Simulation summary

## Li2LaGa (Fm-3m)
RPBE+D3 results
compression modulus: 36 GPa

## NaCl-type lanthanum nitride
DFT-LDA results
compression modulus: 137 GPa
observed: bulk modulus 135.5 GPa (powder, high-pressure XRD)

## WMoO6 (P21/m)
PET-MAD-S 1.6 (machine-learned potential) results
compression modulus: 114 GPa

## ZnGeCl6 (R-3)
DFT (PBE) results
compression modulus: 27 GPa